DFT results

We ran PBE on B4SbP3 (#215) (+3% (110) biaxial strain, out-of-plane dimension fixed) and found that its reciprocal of the direction-averaged inverse hole effective mass is 0.295 m0, its elastic strain energy is 25.72 meV per atom and its avg. in-plane stress (+ = tension) is 9.838 GPa.
When AlGa7P8 (#156) (-2% equibiaxial strain in (0001)) is calculated with PET-MAD-S 1.6+D3(BJ) (machine-learned potential), the volume is 19.4 Å^3/atom.
We ran PBE+D3(BJ) on zinc-blende AlP (F-43m) (remark: without LO-TO splitting) and found that its highest optical phonon frequency at Γ is 450 cm⁻¹. Experimentally, it has a zone-centre TO phonon of 439 cm⁻¹ (sphalerite, 298 K).
When YHf2Zr (Pmm2) is calculated with PBEsol, the longest Hf bond length in the first coordination shell is 3.397 Å.
We ran PBEsol on RuZrSr2O6 (#87) (+1% equibiaxial strain in (001)) and found that its out-of-plane strain normal to (001) is -0.537 %.
We ran PBE on SnSi3C2Ge2 (#6) and found that its near-Fermi-level density of states (DOS, window half-width ≈ 0.2 eV) is 0.052 states/eV per atom.
When fcc titanium is calculated with GFN1-xTB (tight binding), the volume is 18.3 Å^3/atom. In experiments on Ti (P63/mmc), the volume is 17.66 Å³/atom (diffraction).
We ran LDA on ReTa (#65) (+1% [010] uniaxial strain) (remark: without LO-TO splitting) and found that its highest optical phonon frequency at Γ is 210 cm⁻¹.
When YNiBi (F-43m) (on the lattice of YPtBi) is calculated with BLYP, the magnetic moment is 0.00 μ_B/atom.
When SrAsFeMnO6 (#146) is calculated with PBE, the highest spin moment of any atom is 3.761 μ_B.
When Pt2VSe6 (#164) is calculated with rev-vdW-DF2, the mass per unit volume is 8.108 g/cm3, the average distance from each atom to its closest neighbor is 2.530 Å, the lattice parameter a is 3.696 Å, the c is 15.84 Å and the ⟨d⟩ from the Pt site to its 6 NNs is 2.519 Å.
We ran PBE on CdMgO2 (P3m1) and found that its volume is 14.5 Å^3/atom.
We ran SCAN on tetragonal SRO (#140) and found that its magnetic moment is 0.03 μ_B/atom. As measured, SrRuO3 (Pnma) has a saturation moment per atom of 0.32 μB.
We ran PET-OMAD-S (machine-learned potential) on MoSnLi2O6 (#148) (-1.5% equibiaxial strain in (0001)) and found that its volume is 10.3 Å^3/atom.
We ran PBEsol on zirconium nitride (#194) (-1.6% equibiaxial strain in (0001)) and found that its volume is 11.5 Å^3/atom. In experiments on unstrained ZrN (Fm-3m), the volume is 11.99 Å³/atom (diffraction).
We ran r2SCAN+rVV10 on B1 scandium monosulfide and found that its theoretical E_gap is 0.00 eV. In the lab, it shows a band gap of 0 eV (metallic, no gap).
We ran PBEsol on Sr3P2As4I4 (#156) (remark: doubtful: it includes the strain energy of another functional's geometry) and found that its E_form is -0.41 eV per atom.
When Co3Li4OF8 (#8) (+1% equibiaxial strain in (100)) is calculated with SevenNet-0 (machine-learned potential), the volume is 10.1 Å^3/atom.
We ran PBE on Hg2BaSi2Se7 (#7) (+1% equibiaxial strain in (001)) and found that its theoretical E_gap is 1.07 eV.
When γ-copper(I) bromide (+2% equibiaxial strain in (001)) is calculated with rev-vdW-DF2, the volume is 23.2 Å^3/atom. In the lab, unstrained CuBr (F-43m) shows a volume of 23.03 Å³/atom (diffraction).
When Al2AsSb (#115) is calculated with r2SCAN, the incompressibility is 64 GPa.
When K2TaNbO6 (P4/mmm) (at 4 GPa) is calculated with PBEsol, the frequency of the lowest Γ-point optical mode (negative values denote imaginary frequencies) is -132.1 cm⁻¹ and the one-third of the trace of the high-frequency dielectric tensor is 5.933.
We ran SevenNet-l3i5 (machine-learned potential) on vacancy-ordered double perovskite cesium hexachloromolybdate(IV) (#225) and found that its Voigt–Reuss–Hill shear modulus is 4.11 GPa, its Hill Young's modulus EH is 10.90 GPa, its elastic constant C11 is 13.91 GPa, its elastic constant C12 is 8.62 GPa, its elastic constant C44 is 5.52 GPa and its VRH Poisson's ratio is 0.325.
We ran LDA on MnCrSe2 (#44) (with the lattice vectors of CrMnTe2) and found that its magnetic moment is 2.06 μ_B/atom.
When TaYS2 (#166) is calculated with SCAN, the theoretical E_gap is 0.00 eV.
We ran PBEsol on CrTaO4 (I41md) (+2% biaxial strain in the (001) plane) and found that its lattice parameter a is 6.708 Å, its c is 5.885 Å, its mass per unit volume is 7.448 g/cm3, its average distance from each atom to its closest neighbor is 1.950 Å, its smallest first-neighbour distance of chromium is 1.967 Å and its longest Cr bond length in the first coordination shell is 2.014 Å.
We ran rSCAN on ZnMgSSe (#156) and found that its conduction-band effective mass is 0.21 m0.
We ran revPBE on Rh4NiCuS8 (#216) and found that its near-Fermi-level density of states (DOS, window half-width ≈ 0.4 eV) is 0.615 states/eV per atom.
We ran PBE on ZnAl2Se4 (I-4) and found that its frequency of the lowest Γ-point optical mode (negative values denote imaginary frequencies) is 80.07 cm⁻¹, its one-third of the trace of the high-frequency dielectric tensor is 6.297, its long-wavelength refractive index n∞ averaged over polarisation directions is 2.509 and its birefringence Δn (ne − no) is 0.007.
When ZrHf2S6 (#148) (+1% equibiaxial strain in (0001)) is calculated with PBE+D3(BJ), the frequency of the lowest Γ-point optical mode (negative values denote imaginary frequencies) is 56.03 cm⁻¹.
When BiScNa2Sb (#129) (with the lattice vectors of Na2NdBiSb) is calculated with PBEsol (remark: doubtful), the near-Fermi-level density of states (DOS, window half-width ≈ 0.2 eV) is 0.355 states/eV per atom.
We ran PBEsol on WZ aluminum arsenide and found that its lattice parameter a is 4.007 Å, its c is 6.586 Å, its mass per unit volume is 3.696 g/cm3, its average distance from each atom to its closest neighbor is 2.457 Å, its smallest first-neighbour distance of aluminum is 2.457 Å and its longest Al bond length in the first coordination shell is 2.466 Å. Measurements on AlAs (F-43m) find a density of 3.7 g/cm³.